DFT results

| Compound | Space group | Case | Theory | Remark | Result | experiment |
|---|---|---|---|---|---|---|
| cubic Ti3Ag | #223 | -3% equibiaxial strain in (001), other strain components zero | DFT (LDA) | - | near-Fermi-level density of states (DOS, window half-width ≈ 0.2 eV) 1.196 states/eV per atom | - |
| hexagonal Nb4B2SnP | #187 | - | DFT-PBEsol | - | ρ(300 K) 22.4 uOhm cm | - |
| trigonal MnBiSbO6 | #149 | - | SCAN | doubtful: it includes the strain energy of another functional's geometry | formation enthalpy -1.35 eV/atom | - |
| rhombohedral Al7P2As3Sb2 | #160 | +3% equibiaxial strain in (10-10) | TASK | - | calculated VBM–CBM gap 0.79 eV | - |
| NbW | Fd-3m | - | rMS-RPBEl | - | volume per atom 16.6 A^3/atom | - |
| tetragonal ZrCo2BSi | #107 | - | r2SCAN+rVV10 | - | volume per atom 11.6 A^3/atom | - |
| cubic Fr2TlScCl6 | #225 | - | PET-MAD-S 1.6+D3(BJ) (machine-learned potential) | without LO-TO splitting | ω_max(Γ) 295 cm^-1 | - |
| orthorhombic ZnVO3 | #63 | - | PET-OMat-S (machine-learned potential) | - | Voigt–Reuss–Hill shear modulus 27.51 GPa; aggregate Young's modulus Y (VRH) 76.57 GPa; VRH Poisson's ratio 0.392; longitudinal sound velocity v_l (polycrystalline) 6.429 km s⁻¹; transverse elastic wave velocity in the polycrystal 2.715 km s⁻¹; Debye temperature (elastic) 373.8 K | - |
| BaSrZnTeO6 | F-43m | - | LDA+U | - | lowest optical-branch frequency at the BZ center (negative for an imaginary mode) -102.0 cm^-1; birefringence Δn (n_e − n_o) 0.000 | - |
| rhombohedral strontium hafnate (SrHfO3) | #148 | - | DFT (r2SCAN) | - | lowest optical-branch frequency at the BZ center (negative for an imaginary mode) 115.7 cm^-1; lattice thermal conductivity at room temperature, averaged over x, y and z 7.738 W/(m K); basal-plane (⊥ c) lattice thermal conductivity at room temperature 8.603 W/(m K); average lattice thermal conductivity of the isotopically pure crystal at room temperature 7.755 W/(m K) | SrHfO3 (Pnma): thermal conductivity 5.2 W/(m K) (at 300 K); SrHfO3 (orthorhombic perovskite, Pnma): thermal conductivity 4.54 W/(m K) (ceramic, 298 K, 91% dense, laser flash) |
| tetragonal MgScSn2 | #123 | - | hybrid DFT (HSE06) | - | calculated VBM–CBM gap 0.00 eV | - |
| monoclinic Cu2CdGeSe3Te | #8 | - | DFT (r2SCAN) | - | volume per atom 24.4 A^3/atom | - |
| monoclinic Mg2LiTlSe4 | #8 | - | DFT (r2SCAN) | doubtful | static dielectric constant 10.0 | - |
| Ba3CaS4 | P4/mmm | on the lattice of Ba3CaSe4 | DFT (r2SCAN) | - | mean NN distance 3.100 angstrom; mean bond length between the S site and its 6 nearest neighbours 3.253 angstrom | - |
| orthorhombic ScSn | #63 | - | DFT-PBEsol | - | lowest optical-branch frequency at the BZ center (negative for an imaginary mode) 70.77 cm^-1 | - |
| tetragonal AgLaZnIn2 | #107 | - | SevenNet-0 (machine-learned potential) | - | lowest optical-branch frequency at the BZ center (negative for an imaginary mode) 40.79 cm^-1 | - |
| rhombohedral Sn2AsSe | #166 | - | DFT (LDA) | - | near-Fermi-level density of states (DOS, window half-width ≈ 0.2 eV) 0.566 states/eV per atom; ⟨v_F⟩ 6.814 10⁵ m/s | - |
| orthorhombic AgCu2PS4 | #31 | uniaxial strain ∥ [010]: +1.6% | DFT-PBEsol | - | lowest optical-branch frequency at the BZ center (negative for an imaginary mode) 42.97 cm^-1 | - |
| CuCNSe | R3m | on the lattice of CuCNS | EV93 | - | calculated VBM–CBM gap 1.86 eV | - |
| orthorhombic Mg2GaSi | #38 | uniaxial strain ∥ [100]: -0.75% | DFT-PBEsol | - | near-Fermi-level density of states (DOS, window half-width ≈ 0.2 eV) 0.231 states/eV per atom; ⟨v_F⟩ 8.193 10⁵ m/s; strain energy E_s 0.394 meV atom⁻¹; applied uniaxial stress (σ > 0 for tension) -0.876 GPa | - |
| orthorhombic FeNi4 | #71 | -1.5% equibiaxial strain in (100) | DFT (r2SCAN) | - | magnetization M 1.15 μB/atom | unstrained Fe0.2Ni0.8 (alloy, Fm-3m): saturation moment per atom 1.04 μB |
| hexagonal yttrium dialuminide (YAl2) | #191 | - | hybrid DFT (HSE06) | - | lowest optical-branch frequency at the BZ center (negative for an imaginary mode) 162.9 cm^-1 | - |
| In3GaSbAs3 | Amm2 | - | DFT-PBEsol | - | volume per atom 28.3 A^3/atom | - |
| trigonal Ga2AlN2P | #156 | - | DFT-PBEsol | - | ρ(300 K) 42.6 uOhm cm | - |
| tetragonal Mg5PdZn | #123 | - | SG4 | - | formation enthalpy -0.19 eV/atom | - |
| monoclinic dinickel boride (Ni2B) | #12 | - | DFT-PBEsol | without LO-TO splitting | ω_max(Γ) 694 cm^-1 | - |
| orthorhombic Sc2MnRu3Si4 | #21 | - | DFT (r2SCAN) | - | mass density 5.966 g/cm³; mean NN distance 2.479 angstrom; lattice constant a 5.669 angstrom; unit-cell edge length b 9.707 angstrom; lattice constant c 5.669 angstrom; average bond length from Mn to its 4 closest atoms 2.398 angstrom | - |
| orthorhombic TiTaMo2 | #47 | - | r2SCAN+SOC | - | formation enthalpy -0.07 eV/atom | - |
| tetragonal La3FeSb | #99 | - | OFR2 | - | volume per atom 27.7 A^3/atom | - |
| hexagonal zirconium mononitride (ZrN) | #189 | - | hybrid DFT (HSE06) | without LO-TO splitting | ω_max(Γ) 711 cm^-1 | - |
| B4P2AsSb | Amm2 | at 10 GPa | DFT (r2SCAN) | - | volume per atom 12.8 A^3/atom | - |
| TiMg | P4/nmm | - | DFT-PBEsol | - | volume per atom 19.0 A^3/atom | - |